Computed values

Calculations on orthorhombic Zr4N (Cmce, No. 64) with DFT-PBEsol yield a mean atomic volume of 18.8 Å³ per atom.
Calculations on B2 LaIn with DFT-r2SCAN yield a mean atomic volume of 31.0 Å³ per atom.
With r2SCAN+rVV10, we obtain for orthorhombic YMg2Pt (Cmcm, No. 63) a mean atomic volume of 21.5 Å³ per atom.
Calculations on trigonal Hf6CN2 (P-31m, No. 162) (no spin) with DFT-r2SCAN yield a mean atomic volume of 15.8 Å³ per atom.
With DFT-r2SCAN, we obtain for orthorhombic CeNiGa (Pnma, No. 62) a mean atomic volume of 18.3 Å³ per atom.
Calculations on Sc18Mo2PoO36 (P-3) with r2SCANh yield a mean atomic volume of 11.4 Å³ per atom.
With DFT-r2SCAN, we obtain for rhombohedral BaY7Mo8F48 (R-3, No. 148) a mean atomic volume of 17.7 Å³ per atom.
With DFT-r2SCAN, we obtain for HfZr2Mn8Al (Cm) a mean atomic volume of 16.0 Å³ per atom.
With r2SCANh, we obtain for trigonal Ca7HgSi8Te8O48 (P312, No. 149) a mean atomic volume of 11.7 Å³ per atom.
With DFT-r2SCAN, we obtain for Mo3FeB3 (Cmcm) a mean atomic volume of 10.3 Å³ per atom.
Calculations on hexagonal Y3GaN2 (P6_3/mmc, No. 194) with r2SCAN+rVV10 yield a mean atomic volume of 17.9 Å³ per atom.
Calculations on rhombohedral Ca4S3 (R-3m, No. 166) with rev-vdW-DF2 yield a mean atomic volume of 25.5 Å³ per atom.
With DFT-r2SCAN, we obtain for tetragonal hafnium tetrafluoride (I4/mmm, No. 139) (no spin) a mean atomic volume of 13.2 Å³ per atom. Experiment gives HfF4 (C2/c) a volume of 11.89 Å³/atom (diffraction).
Calculations on monoclinic Bi5Ti2O12 (C2/m, No. 12) with DFT-r2SCAN yield a mean atomic volume of 14.1 Å³ per atom.
Calculations on triclinic Fe3Al2Si3 (P-1, No. 2) with DFT-r2SCAN yield a mean atomic volume of 12.0 Å³ per atom. When Fe3Al2Si3 (P-1) is measured, the volume is 12.54 Å³/atom (293 K, diffraction).
Calculations on monoclinic Ba2Ho(BO3)2Cl (P2_1/m, No. 11) with r2SCAN+rVV10 yield a mean atomic volume of 15.7 Å³ per atom. Experiment gives it a volume of 15.98 Å³/atom (diffraction).